First-principles data

Formula & Symmetry & measured & Functional & Result \\
\hline
tetragonal AgInTe$_{2}$ (silver indium telluride) & I$\bar{4}$2d, tetragonal & formation enthalpy -115.1 kJ/mol (powder, 298 K, solid-state EMF at 420-489 K) & r2SCAN+rVV10 & heat of formation -0.33 eV per atom \\
monoclinic PdGa$_{2}$Br$_{8}$ & C2/m, monoclinic & - & r2SCAN+rVV10 & mass density 4.31 g/cc; energy above the convex hull of competing phases 1 meV atom⁻¹; cohesive energy (E$_{coh}$) 2.80 eV per atom \\
KNiSnO4 & C2 & - & r2SCAN & heat of formation -1.58 eV per atom \\
orthorhombic Ca$_{2}$As & Pnma, orthorhombic & - & PBE & highest magnetic moment on any atom 0.18 Bohr magnetons; saturation magnetization 0.14 T; absolute spin polarisation at the Fermi level 58 %; E(lowest non-FM order) − E(FM) 37 meV per magnetic atom \\
triclinic Mg$_{2}$NbN$_{3}$ & P$\bar{1}$, triclinic & - & r2SCAN & calculated VBM–CBM gap 1.43 eV \\
KBaCo2O4 & I-4 & - & r2SCAN+U & highest magnetic moment on any atom 2.79 Bohr magnetons; saturation magnetization 0.10 T; E(lowest non-FM order) − E(FM) -117 meV per magnetic atom \\
fct iron platinum & - & - & r2SCAN & magnetization μ_0M (r2SCAN) 1.49 T; μ0H_a (r2SCAN, self-consistent) 17.1 T; theoretical limit of the maximum energy product (self-consistent r2SCAN) 442 kJ/m³; magnetic hardness parameter κ (self-consistent r2SCAN) 2.40 \\
trigonal Ba$_{3}$MnNb$_{2}$O$_{9}$ (barium manganese niobate) & P$\bar{3}$m1, trigonal & volume 13.93 Å³/atom (diffraction) & r2SCAN+U & mean atomic volume 14.1 Å^3/atom \\
monoclinic CsCrCl$_{3}$ (cesium chromium trichloride) & C2/c, monoclinic & CsCrCl3 (phase not stated): ordered moment 3.2 μB (for Cr, neutron diffraction) & r2SCAN+U & highest magnetic moment on any atom 3.43 Bohr magnetons; saturation magnetization 0.00 T; E(lowest non-FM order) − E(FM) -37 meV per magnetic atom \\
tetragonal ThAsTe & I4/mmm, tetragonal & - & r2SCAN+rVV10 & net magnetization 0.00 μB/atom \\
stibnite (antimony trisulfide) & - & band gap 1.72 eV (orthorhombic, 298 K, direct) & HSE06 & calculated VBM–CBM gap 1.90 eV \\
orthorhombic MnCuZn & Imma, orthorhombic & - & PBE & mean atomic volume 13.6 Å^3/atom \\
LiOsBr2F4 & I4/m & - & r2SCAN & calculated smallest direct gap 1.20 eV \\
monoclinic Ta$_{4}$V$_{2}$N$_{3}$ & C2/m, monoclinic & - & r2SCAN & bulk elastic modulus 271 GPa \\
monoclinic NaMnH$_{3}$ & C2/m, monoclinic & - & r2SCAN & highest magnetic moment on any atom 3.55 Bohr magnetons; saturation magnetization 0.00 T; E(lowest non-FM order) − E(FM) -66 meV per magnetic atom \\
rhombohedral KLu$_{3}$Au$_{2}$O$_{6}$ & R$\bar{3}$m, rhombohedral & - & PBE & heat of formation -2.37 eV per atom \\